Computed values

At the r²SCAN level, Al<sub>6</sub>PAs<sub>5</sub> [Pm, monoclinic] shows a cell volume per atom of 22.4 A^3/atom. According to PBE+D3(BJ), BiSbSe<sub>3</sub> [Cm, monoclinic] has a cell volume per atom of 26.8 A^3/atom. According to PBEsol, Ta5N6 [P63/mcm] has a cell volume per atom of 10.9 A^3/atom. Experimentally, it has a volume of 10.92 Å³/atom (diffraction). According to MACE-MPA-0 (machine-learned potential), ferroelectric orthorhombic HfO<sub>2</sub> has a cell volume per atom of 11.2 A^3/atom. When HfO2 (P21/c) is measured, the volume is 11.53 Å³/atom (diffraction). According to PBEsol, V<sub>2</sub>CuS<sub>4</sub> [Fd-3m, cubic] (4.5 GPa) has a cell volume per atom of 15.5 A^3/atom. According to PET-OMAD-S (machine-learned potential), pyrite-type SnO<sub>2</sub> (8 GPa) has a cell volume per atom of 10.7 A^3/atom. When SnO2 (P42/mnm) at ambient pressure is measured, the volume is 11.92 Å³/atom (diffraction). According to PBEsol, NiFeO<sub>2</sub> [C2/m, monoclinic] (uniaxial strain ε = +1% along [010]) has a cell volume per atom of 9.1 A^3/atom. According to PBE, PX-phase TiPbO<sub>3</sub> (ε<sub>biax</sub> = +2.25% in the (001) plane) has a cell volume per atom of 15.8 A^3/atom. In the lab, unstrained TiPbO3 (I4/m) shows a volume of 14.65 Å³/atom (293 K, diffraction). According to PET-OMat-S (machine-learned potential), PtTe [P6<sub>3</sub>/mmc, hexagonal] has a cell volume per atom of 22.2 A^3/atom. In experiments on it, the volume is 19.93 Å³/atom (diffraction). At the PBE level, VHfSi<sub>4</sub> [Amm2, orthorhombic] shows a cell volume per atom of 14.8 A^3/atom. At the SCAN level, rock-salt GaN shows a cell volume per atom of 9.4 A^3/atom. Experiment gives GaN (P63mc) a volume of 11.52 Å³/atom (diffraction). At the PBE level, Ru<sub>3</sub>C [Cmcm, orthorhombic] (6 GPa) shows a cell volume per atom of 11.6 A^3/atom. At the MACE-MPA-0+D3(BJ) (machine-learned potential) level, HfSSe [P3m1] shows a cell volume per atom of 22.7 A^3/atom. According to SevenNet-0 (machine-learned potential), AlGa<sub>2</sub>InS<sub>6</sub> [R3, rhombohedral] has a cell volume per atom of 19.4 A^3/atom. At the PBEsol level, Co4GeSi3 [P21] (+1.5% uniaxial strain along [001]) shows a cell volume per atom of 11.0 A^3/atom. According to PBEsol, BiInAu<sub>4</sub> [R3, rhombohedral] has a cell volume per atom of 20.1 A^3/atom.